{"formula": "YPt2Al", "sg": "P63/mmc", "case": "(10-10) surface, 3.7 Å film", "xc": "LDA", "D(E) averaged from about 0.2 eV below to about 0.2 eV above EF [states/eV per atom]": 0.550}
{"formula": "NbMoS4", "sg": "Cm", "xc": "r²SCAN+D3(BJ)", "atomic volume [Å³ per atom]": 18.4}
{"formula": "BaRuO4", "sg": "I4_1/a", "xc": "HSE06", "remark": "not the ground state", "calculated band gap [eV]": 2.12}
{"formula": "LaAgO", "sg": "P4/nmm", "case": "(100)-oriented surface, 10.0 Å thick film", "xc": "r2SCAN", "E_vac − E_CBM [eV]": 2.28}
{"formula": "Sc6Ga2N", "sg": "Fm-3m", "xc": "LDA", "calculated band gap [eV]": 0.00}
{"formula": "Co2WSi2", "sg": "I4/mmm", "case": "W-site Ti, sublattice concentration 1/5", "xc": "r²SCAN+rVV10+SOC", "remark": "doubtful: the average over energy may be far from the value at the Fermi level itself, and can even change the other way", "D(E) averaged from about 0.4 eV below to about 0.4 eV above EF [states/eV per atom]": 0.538}
{"formula": "Ta4Nb3N7", "sg": "P-6m2", "case": "C substituting for N (site 4 of 4), 14.3% C", "xc": "r²SCAN+D3(BJ)-ATM", "calculated E_LUMO − E_HOMO [eV]": 0.000}
{"formula": "NbVAu10", "sg": "C2/m", "xc": "LDA", "remark": "not the ground state", "D(E) averaged from about 0.4 eV below to about 0.4 eV above EF [states/eV per atom]": 0.811, "spin polarization near the Fermi level [%]": 20.94, "largest atomic spin magnetic moment [μ_B]": 2.155}
{"formula": "HfPdSi", "sg": "Pnma", "case": "neutral Si-on-Pd antisite defect, supercell of 24 atoms", "xc": "r2SCAN", "mean radial shift ⟨Δr⟩ of the defect's first neighbours (negative if inward) [angstrom]": -0.007, "largest displacement of a host atom [angstrom]": 0.182}
{"formula": "Rh3P2", "sg": "C222", "case": "Bi substituting for P, 1 in 12", "xc": "r²SCAN+D3(BJ)", "ΔE_sub [eV]": 1.78}
{"formula": "ilmenite cadmium metastannate", "case": "Sn-site Mn, sublattice concentration 1/8", "expt.": "undoped CdSnO3 (ilmenite, R-3): band gap = 3.07 eV", "xc": "mBJ", "calculated max. energy gap near EF [eV]": 3.155, "calculated E_LUMO − E_HOMO [eV]": 3.155}
{"formula": "Cs3RbK2Sb2", "sg": "P3m1", "xc": "PBEsol", "cell parameter a [angstrom]": 6.147, "c [angstrom]": 11.67, "calculated density [g/cm3]": 3.506, "mean nearest-neighbor separation [angstrom]": 3.704, "minimum distance between any two atoms [angstrom]": 3.549}
{"formula": "RuIr3", "sg": "P4/mmm", "case": "neutral Ir vacancy (next to 12 Ir), 32-atom cell, Ir-rich", "xc": "LDA", "remark": "doubtful: it includes the strain energy of another functional's geometry", "ΔEf [eV]": 2.95}
{"formula": "SrMg2As2", "sg": "P-3m1", "xc": "r2SCAN", "atomic volume [Å³ per atom]": 25.0}
{"formula": "dicopper tin trisulfide", "sg": "Cmc2_1", "case": "(110)-oriented surface, 11.4 Å thick film", "xc": "MS1", "remark": "doubtful: it includes the strain energy of another functional's geometry", "surface energy γ [J m-2]": 0.35}
{"formula": "BiTe2", "sg": "C2/m", "case": "atomically thin sheet, 2-layer slab", "xc": "optB86b-vdW", "E_vac − E_CBM [eV]": 4.09}
{"formula": "Ba2AgIn2", "sg": "C2/m", "xc": "r²SCAN+D3(BJ)", "D(E) averaged from about 0.4 eV below to about 0.4 eV above EF [states/eV per atom]": 0.525}
{"formula": "SrCa3Au2P2", "sg": "Cm", "xc": "r2SCAN", "remark": "doubtful", "electron effective mass m* [m₀]": 0.50}
{"formula": "Ru6Pt", "sg": "R-3m", "xc": "SCAN+rVV10", "remark": "doubtful: it includes the strain energy of another functional's geometry", "E_form [eV per atom]": 0.09}
{"formula": "TiVRhGa", "sg": "F-43m", "xc": "r2SCAN", "magnetization M [μB per atom]": 0.75}
{"formula": "ordered GaP0.5As0.5", "sg": "Pca2_1", "case": "(110)-oriented surface, 9.6 Å thick film", "expt.": "bulk GaP0.5As0.5 (alloy, F-43m): band gap = 2.0 eV (300 K)", "xc": "HSE06", "calculated band gap [eV]": 1.17}
{"formula": "La2O", "sg": "P4/mmm", "case": "O-site C, sublattice concentration 1/8", "xc": "SevenNet-l3i5 (machine-learned potential)", "ΔE_sub [eV]": 5.58}
{"formula": "GaAl3N4", "sg": "I-42m", "case": "C substituting for N, 1 in 20", "xc": "r2SCAN", "cell parameter a [angstrom]": 4.412, "c [angstrom]": 8.835, "mean dopant-site bond length (CN = 4) [angstrom]": 1.971, "volume change per atom [%]": 0.876}
{"formula": "YSc2N3", "sg": "P4/nmm", "case": "(100)-oriented surface, 8.2 Å thick film", "xc": "r2SCAN", "mean nearest-neighbor separation [angstrom]": 2.179, "z_max − z_min of the slab's atomic positions [angstrom]": 6.665, "minimum distance between any two atoms [angstrom]": 2.047}